manganese(II) metasilicate (space group R-3, #148), at the lattice parameters of MnGeO3
functional: r²SCAN
calculated lowest direct bandgap: 3.291 eV

Co2IrSi3 (space group P4/mmm)
functional: MACE-MPA-0 (machine-learned potential)
bulk elastic modulus: 274 GPa

Ti2GaN (space group R-3m, #166)
functional: TM
density of states within about 0.2 eV of the Fermi energy: 0.403 states/eV per atom
mean Fermi velocity ⟨vF⟩: 3.529 10⁵ m/s

Na2TlNbO4 (space group I-42m, #121)
functional: AM05
calculated lowest direct bandgap: 3.571 eV

InAlN2 (space group P3m1, #156), (11-20)-plane biaxial strain: -0.5%
functional: GW (G0W0@r2SCAN)
calculated energy band gap: 2.20 eV
measured: Al0.5In0.5N (alloy, wurtzite, P63mc): optical gap = 2.56 eV (film, sputtered on sapphire, degenerate n-type 10^20-10^21 cm-3, Burstein-Moss shifted)

CsRbAl2S4 (space group C2, #5), ε = -3% along [010], all other strain components zero
functional: GGA-PBEsol
calculated energy band gap: 3.41 eV

Co4Ga3Ge (space group P4/mmm, #123), ε = +1% along [110], all other strain components zero
functional: PET-OMat-S (machine-learned potential)
ΔE vs. the undeformed cell: 0.890 meV atom⁻¹
longitudinal stress in uniaxial tension (+) or compression (−): 2.325 GPa

rhombohedral perovskite potassium metaniobate, (0001)-plane biaxial strain: +2%
functional: DFT-LDA
average high-frequency dielectric constant: 5.125
directionally averaged long-wavelength refractive index: 2.264
optical birefringence (extraordinary minus ordinary): -0.152
measured: unstrained KNbO3 (Amm2): electronic permittivity = 4.5 (single crystal, at 1060 nm, square of refractive index at 1.06 um), refractive index = 2.3; unstrained KNbO3 (orthorhombic, Amm2): size of the birefringence = 0.1789 (single crystal, at 532 nm)

In3BP4 (space group Pmm2, #25)
functional: DFT-LDA
remark: doubtful: the gap is so narrow that the bands may be inverted
harmonic mean of the directional hole effective masses: 0.140 mₑ

V3Fe (space group Pm-3n, #223), (001)-plane biaxial strain: -1.5%
functional: PET-OMat-S (machine-learned potential)
remark: without LO-TO splitting
highest Γ-point phonon frequency: 374 1/cm

SrRuNi (space group Imma, #74)
functional: SCAN
calculated energy band gap: 0.00 eV

Mg2Pd2Al (space group Immm, #71)
functional: GGA-PBEsol
density of states within about 0.2 eV of the Fermi energy: 0.373 states/eV per atom
arithmetic mean of the Voigt and Reuss shear moduli: 35.50 GPa
VRH-averaged elastic modulus E: 94.44 GPa
ħω_p (directional average): 6.709 eV
ρ × λ (directional average): 10.26 10⁻¹⁶ Ω m²
polycrystalline Poisson's ratio ν (Hill average): 0.330

BaHOCl (space group P63mc, #186)
functional: HSE
calculated lowest direct bandgap: 6.459 eV

Si2GeP4 (space group Imma, #74)
functional: MACE-MPA-0 (machine-learned potential)
bulk elastic modulus: 101 GPa

Cu2CdSiSeTe3 (space group Cm), -2% uniaxial strain along [100]
functional: GW (G0W0@HSE06)
calculated energy band gap: 1.29 eV

CdGeN2 (space group I-42d)
functional: r²SCAN
volume: 13.1 A^3/atom

HfZrMoRh (space group P4mm)
functional: vdW-DF2
remark: doubtful: it includes the strain energy of another functional's geometry
formation energy from the elements: -0.48 eV per atom

Mo2TaNbC4 (space group Pmm2, #25), at the lattice parameters of Ti2TaNbC4
functional: HSE
density of states within about 0.2 eV of the Fermi energy: 0.393 states/eV per atom

indium orthotantalate (space group Cmmm, #65), uniaxial strain ∥ [100]: -1%
functional: PET-OMat-S (machine-learned potential)
volume: 12.7 A^3/atom
measured: unstrained InTaO4 (P2/c): volume = 11.98 Å³/atom (diffraction)

Mg4STe3 (space group Pmn21, #31)
functional: SCAN+rVV10
volume: 30.2 A^3/atom

MgSc2In (space group Fm-3m, #225)
functional: DFT-LDA
volume: 20.8 A^3/atom

TiGaB (space group P-6m2), -0.5% biaxial strain in the (0001) plane
functional: HSE
remark: without LO-TO splitting
highest Γ-point phonon frequency: 660 1/cm

Au2SiS3 (space group Cc, #9)
functional: HSE
bulk elastic modulus: 15 GPa

WMo2Pt (space group P4/mmm, #123)
functional: PET-OMAD-S (machine-learned potential)
formation energy from the elements: -0.07 eV per atom

rock-salt gallium mononitride (space group Fm-3m, #225), (111)-plane biaxial strain: -2%
functional: HSE
lattice constant a: 4.163 Å
calculated density: 7.714 g/cc
average distance from each atom to its closest neighbor: 2.081 Å
shortest Ga–neighbor distance in the first coordination shell: 2.081 Å
maximum first-shell Ga–neighbour separation r_max: 2.081 Å
(111) out-of-plane strain: 0.676 %
measured: unstrained GaN (wurtzite, P63mc): density = 6.1 g/cm³ (300 K)

Ti2NiB2 (space group Cmmm, #65)
functional: SevenNet-0 (machine-learned potential)
volume: 10.6 A^3/atom

bismuth iron oxide (space group R-3c, #167)
functional: r²SCAN
largest single-site spin moment (m_max): 4.075 μB
measured: BiFeO3 (R3c): ordered moment = 3.9 μB (for Fe, give or take 0.2, including the spin that spreads onto neighbouring oxygen, at 5 K, by inelastic neutron scattering, on a single crystal)

Rb4SeTe (space group P4/mmm, #123)
functional: GGA-PBEsol
lowest Γ-point phonon frequency excluding acoustic modes (imaginary reported as negative): 47.98 1/cm
average high-frequency dielectric constant: 3.478
average lattice thermal conductivity at 300 K: 1.301 W/m·K
lattice thermal conductivity perpendicular to the c axis at 300 K: 1.326 W/m·K
lattice contribution to the c-axis thermal conductivity at 300 K: 1.249 W/m·K
isotropic average of the lattice thermal conductivity tensor at 300 K in the absence of isotopic disorder: 1.306 W/m·K

ZrWCoSi2 (space group F222, #22)
functional: mBEEF
calculated energy band gap: 0.00 eV

CuAl (space group Pnma, #62)
functional: HSE
remark: without LO-TO splitting
highest Γ-point phonon frequency: 361 1/cm

Ti2MoAu (space group Fm-3m)
functional: MACE-MPA-0 (machine-learned potential)
remark: without LO-TO splitting
highest Γ-point phonon frequency: 239 1/cm

MgV4InN2 (space group P-6m2)
functional: r2SCAN+SOC
density of states within about 0.2 eV of the Fermi energy: 0.717 states/eV per atom